Pd7Ga2 (space group P-1) by PBE → volume 15 Å³ per atom
MnPdI (space group R3m) by r2SCAN+rVV10 → energy of formation 0.0 eV per atom
Pd2AgGa (space group Immm) by r2SCAN → volume 15 Å³ per atom
La3Ge (space group Cmcm) by r2SCAN → volume 33 Å³ per atom
NbVOF5 (space group I4mm) by r2SCAN+U → energy of formation -3.2 eV per atom
Cu4AsTe3 (space group Cmm2) by PBEsol → energy of formation 0.0 eV per atom
manganese bismuth telluride (space group R-3m) by r2SCAN+rVV10 → largest atomic moment 4.47 μB, magnetisation 0.00 T, lead of parallel spins over the best other order -2 meV per magnetic atom [measured: ordered moment 4.04 μB (for Mn, 10 K, neutron powder diffraction)]
alpha-molybdenum pentachloride (space group C2/m) by r2SCAN+U+rVV10 → volume 25 Å³ per atom [measured: volume 25.90 Å³/atom (diffraction)]
Fe2Al2Mo2O13 (space group P312) by r2SCAN (remark: the magnetic order is undecided) → net moment 0.0 μB per atom
BaSi5PN9 (space group Cm), gap: G0W0, wavelength: 589, thickness: 500 by an independent-particle absorption spectrum (r2SCAN, shifted to G0W0's gap) → calculated height of the onset of absorption above the band gap 0.44 eV, refractive index at 589 nm 1.98, birefringence at 589 nm 0.041
MgCd2PI3 (space group Pm) by r2SCAN+rVV10 → net moment 0.0 μB per atom
ScHfTi (space group Pmmn) by r2SCAN → net moment 0.0 μB per atom